Calculated properties

compound & symmetry & system & theory & remark & result & experiment \\
\hline
CaCoGeSi$_2$ & I4mm & - & PBEsol & - & wavenumber of the lowest-lying optical phonon at the Brillouin zone centre (negative if imaginary) 115.9 1/cm & - \\
ZrTi$_2$Al$_4$ & I4/mmm & - & r2SCAN & - & atomic volume 17.2 A^3/atom & - \\
In$_2$GaP$_3$ & P3m1 & (0001) biaxial strain, ε = -2.25% & PET-OMat-S (machine-learned potential) & - & atomic volume 23.8 A^3/atom & - \\
Al$_3$N$_2$P & P3m1 & - & BEEF-vdW & - & enthalpy of formation -0.84 eV/atom & - \\
MgAgZn2 & I4/mmm & - & HSE12 & - & calculated VBM–CBM gap 0.00 eV & - \\
TiSnPtS$_6$ & P3m1 & under +5.4% shear between [1-100] and [11-20] & r2SCAN+D3(BJ) & without LO-TO splitting & highest optical phonon frequency at Γ 382 1/cm & - \\
HfPtSSe$_3$ & P3m1 & - & r2SCAN+SOC & doubtful: it includes the strain energy of another functional's geometry & enthalpy of formation -1.06 eV/atom & - \\
WAl$_5$ & R-3c & - & MS1 & - & enthalpy of formation -0.16 eV/atom & - \\
alpha-Sc & - & - & PBEsol & - & 300 K lattice-scattering resistivity in the basal plane 61.81 micro-ohm cm; ρ$_{ph}$(300 K) along c 23.59 micro-ohm cm; electron-phonon coupling strength λ 0.493; electronic MFP λ$_e$ (T = 300 K) 2.344 nm & resistivity = 70.9 μΩ cm (in the basal plane, 295 K, handbook value), resistivity = 30 μΩ cm (hcp, along c, 298 K) \\
Cu$_3$AlNi$_2$O$_6$ & C2/m & - & PBEsol+SOC & - & net spin moment 0.17 μB per atom & - \\
ScNb$_2$Si & P4/mmm & constrained to the ScNb$_2$Al lattice & r2SCAN & - & wavenumber of the lowest-lying optical phonon at the Brillouin zone centre (negative if imaginary) 129.1 1/cm & - \\
CdZrZnSn & Pmmm & - & PBEsol & without LO-TO splitting & highest optical phonon frequency at Γ 212 1/cm & - \\
Cs$_2$SCl$_4$IBr & I4mm & - & PET-MAD-S 1.6 (machine-learned potential) & - & atomic volume 33.0 A^3/atom & - \\
Hf$_2$SnVSe$_8$ & P3m1 & - & PBEsol+SOC & - & electronic DOS in a window of about ±0.4 eV centered on the Fermi energy 0.321 states/eV per atom; largest local magnetic moment (spin contribution) 1.360 μ_B; largest orbital moment magnitude on any atom 0.025 μ_B & - \\
B2 ScRu & Pm-3m & - & PBEsol & - & bulk modulus B$_0$ 157 GPa & - \\
Zn$_2$ScGa$_3$O$_8$ & R-3m & - & G0W0+BSE & - & refractive index n at 589 nm with electron-hole interaction 1.978 & - \\
Ta$_3$AsP$_2$ & Fdd2 & - & PET-MAD-S 1.6 (machine-learned potential) & - & bulk modulus B$_0$ 173 GPa & - \\
RbNiBiF$_6$ & P3 & - & PBEsol & - & atomic volume 17.8 A^3/atom & - \\
Ag$_3$VTe$_4$ & P-43m & (110) biaxial strain, ε = +2% & HISS & - & atomic volume 35.3 A^3/atom & - \\
Cs$_2$AgRhCl$_6$ & P-3m1 & (10-10) biaxial strain, ε = -2% & r2SCAN & - & c 6.415 angstrom; ρ$_{calc}$ 4.006 g/cm3; average nearest-neighbor distance 2.643 angstrom; distance from cesium to the closest atom in its first coordination shell 3.548 angstrom; distance from Cs to its farthest first-shell neighbor 3.647 angstrom; strain along the (10-10) plane normal 0.798 % & - \\
KTlCu$_2$Br$_2$Cl$_2$ & C2 & - & HSE06 & doubtful & excess enthalpy over a mechanical mixture of I222 KTlCu$_2$Cl$_4$ and I222 KTlCu$_2$Br$_4$ 3.621 meV/atom & - \\
Ti$_3$W$_5$ & Im-3m & - & PBEsol & - & electronic DOS in a window of about ±0.2 eV centered on the Fermi energy 1.252 states/eV per atom; shear modulus (VRH average) 64.39 GPa; isotropic Young's modulus in the Voigt–Reuss–Hill (VRH) scheme 176.9 GPa; elastic constant C$_{11}$ 321.9 GPa; elastic constant C$_{12}$ 189.8 GPa; elastic constant C$_{44}$ 63.31 GPa & - \\
BaCuSn$_2$ & R-3m & - & PBEsol & - & bulk modulus B$_0$ 50 GPa & - \\
Ag$_2$CdSnSe$_2$S$_2$ & Pm & - & PET-OMAD-S (machine-learned potential) & - & enthalpy of formation -0.26 eV/atom & - \\